DFT results

Crystal & Symmetry & System & Theory & Remark & Result & experiment \\
\hline
ordered Ba₂Sb₀.₅As₀.₅ & P4/mmm & - & OFR2 & - & density of states within about 0.2 eV of the Fermi energy 0.667 states/eV per atom & - \\
SrGa₄S₇ & C2/c & - & r2SCAN+rVV10 & - & formation enthalpy -1.16 eV/atom & - \\
TiSiC2 & P-4m2 & - & PET-OMAD-S (machine-learned potential) & without LO-TO splitting & highest optical phonon frequency at Γ 747 1/cm & - \\
cinnabar-type mercury telluride & - & under biaxial strain of +1% in the (11-20) plane & hybrid DFT (HSE06) & without LO-TO splitting & highest optical phonon frequency at Γ 184 1/cm & HgTe (zinc blende, F-43m): highest zone-centre phonon 116 cm⁻¹ (film, 1.5 K, resonant Raman scattering) \\
ordered Mg₀.₅Cd₀.₂₅Hg₀.₂₅Te & P3m1 & under biaxial strain of -1% in the (0001) plane & DFT (r2SCAN) & - & calculated smallest direct gap 0.992 eV & - \\
CuAl₃P₂Se₂ & P-4m2 & - & hybrid DFT (HSE06) & - & calculated E_gap 1.92 eV & - \\
ordered NbAs₀.₅P₀.₅ & Pc & [100]–[010] shear strain: +5.4% & DFT (r2SCAN) & - & ⟨dNN⟩ 2.563 angstrom; shortest bond length from Nb to its first coordination sphere 2.545 angstrom; longest Nb–neighbour distance in the first coordination sphere 2.621 angstrom & - \\
Bi₂Sn₃P₆ & R3m & - & DFT-PBEsol & - & formation enthalpy 0.02 eV/atom & - \\
CdGdPtGe₂ & F222 & - & DFT (r2SCAN) & - & calculated E_gap 0.00 eV & - \\
Nb2VMo & Fm-3m & - & hybrid DFT (HSE06) & - & density of states within about 0.2 eV of the Fermi energy 1.056 states/eV per atom; average electron speed at the Fermi level 5.737 10⁵ m/s; C11 262.2 GPa; C12 180.9 GPa; C44 -39.35 GPa & - \\
PdRh₂ & I4/mmm & - & hybrid DFT (HSE06) & - & density of states within about 0.2 eV of the Fermi energy 1.218 states/eV per atom; average electron speed at the Fermi level 4.236 10⁵ m/s; shear modulus (VRH average) 101.2 GPa; polycrystalline Young's modulus (Hill) 266.3 GPa; C11 375.7 GPa; C12 168.9 GPa & - \\
TiRhSi & P6₃/mmc & - & DFT-PBEsol & without LO-TO splitting & highest optical phonon frequency at Γ 351 1/cm & - \\